HgNaO₄P (space group Cmcm), As_O (site 2 of 2), 1 out of 16 by optB88-vdW → calculated largest eigenvalue gap in the neighborhood of the Fermi level 0.740 eV, calculated HOMO-LUMO energy gap ΔE_HL 0.740 eV
CdNa₂SnTe₄ (space group I4̄), Ge_Sn, 1 out of 4 by DFT-r2SCAN → calculated largest eigenvalue gap in the neighborhood of the Fermi level 1.544 eV, calculated HOMO-LUMO energy gap ΔE_HL 1.544 eV
B8 magnesium telluride, As_Mg, 1 out of 24 by DFT-PBEsol → calculated largest eigenvalue gap in the neighborhood of the Fermi level 1.108 eV, calculated HOMO-LUMO energy gap ΔE_HL 0.000 eV [experiment: undoped MgTe (phase not stated): band gap 3.5 eV (approximate)]
1T-platinum disulfide by DFT (LDA) → calculated largest eigenvalue gap in the neighborhood of the Fermi level 0.581 eV, calculated HOMO-LUMO energy gap ΔE_HL 0.581 eV [experiment: band gap 0.7 eV (powder, quoted from Hulliger)]